DFT results

GeSc<sub>2</sub>TeS<sub>3</sub> in Imm2, (001)-plane biaxial strain: +3.6%; LDA; E(ε) − E(0): 25.23 meV atom⁻¹; mean biaxial stress (tension positive): 5.162 GPa
KMnP in P4/nmm; PET-OMat-S (machine-learned potential) (remark: not the ground state); volume per atom: 25.8 Å3/atom; vs experimental value: volume 22.77 Å³/atom (diffraction)
Cd<sub>3</sub>SeTe<sub>2</sub> in C222; r2SCAN; unit-cell edge length a: 4.527 Å; lattice parameter b: 7.612 Å; cell length c: 10.27 Å; crystallographic density D<sub>x</sub>: 6.303 g/cm3; mean nearest-neighbour distance: 2.787 Å
ordered Si<sub>0.5</sub>Ge<sub>0.5</sub> in P3m1, at 1 GPa; PBE0; calculated smallest direct gap: 2.226 eV